HISS gives the (11-20) face of Co3Ni2Ag (P-6m2) (7.6 Å film) (remark: doubtful: the cells may be in different spin or electronic states, so their differences needn't come from the stated change) a net magnetization of 1.30 μB/atom. r2SCAN meta-GGA gives the Hf_Pb defect (6-fold site) in Pb3O4 (P4_2/mbc) (1 in 12) (remark: doubtful: two programs disagree under PBEsol) a substitutional energy of -7.87 eV. DFT (PBEsol) predicts that the Pt_Mo defect (12-fold site) in Mo3B2 (P4/mbm) (1 in 18) has a density of states within about 0.4 eV of the Fermi energy of 0.489 states/eV per atom. As measured, Sn2TiO4 (P42/mbc) has an optical gap of 1.5 eV (roughly, the onset of the photovoltage, at an unstated temperature, by surface photovoltage spectroscopy, on a powder). HSE06 hybrid DFT gives the Ir_Sn defect in Sn2TiO4 (P4_2/mbc) (1 in 8) a computed maximum gap around the Fermi energy of 1.767 eV, a computed energy of the lowest unoccupied state relative to the highest occupied state of 1.767 eV, a net spin magnetisation per cell of 1 Bohr magnetons and a highest spin magnetic moment among all atomic sites of 0.580 Bohr magnetons. DFT (PBEsol) predicts that the v_N^0 defect (next to 2 Mg and 4 Zr) in MgZr4N5 (I4/m) (30-atom cell, from the pure elements) has an E_form of 3.79 eV. HISS gives the Ge_Mn^0 defect in Mn2Ga2Ge (P-3m1) (30-atom cell) a density of states within about 0.4 eV of the Fermi energy of 0.332 states/eV per atom, a spin polarization P close to the Fermi level of -14.79 %, a net spin magnetisation per cell of 37.26 Bohr magnetons and a highest spin magnetic moment among all atomic sites of 3.906 Bohr magnetons. MACE-MPA-0 (machine-learned potential) predicts that the O_i^0 defect in SrInB2O6 (R-3) (40-atom cell, from the pure elements) has an E_form of 0.75 eV. HSE06 hybrid DFT gives the Sr_Sc defect in thortveitite (Sc2Si2O7) (1 in 6) (remark: doubtful: it includes the strain energy of another functional's geometry) a substitutional energy of 4.83 eV. r2SCAN meta-GGA gives the (0 1 0) face of BaHOBr (Pnma) (8.6 Å film) a γ_surf of 0.31 J m⁻². PBEsol+DMFT gives a neutral In vacancy in Sc2VInN (P4/mmm) (30-atom cell) a largest long-lived d-shell local moment in the paramagnetic state of 1.859 Bohr magnetons and a largest instantaneous d-shell magnetic moment of 2.483 Bohr magnetons. rev-vdW-DF2 gives the (1 0 0) face of Hf4TiC5 (I4/m) (7.2 Å film) a density of states within about 0.2 eV of the Fermi energy of 0.117 states/eV per atom. r2SCAN meta-GGA gives the (1 0 0) face of Y2Au2Bi (P4/mbm) (11.8 Å film) a workfunction of 3.61 eV.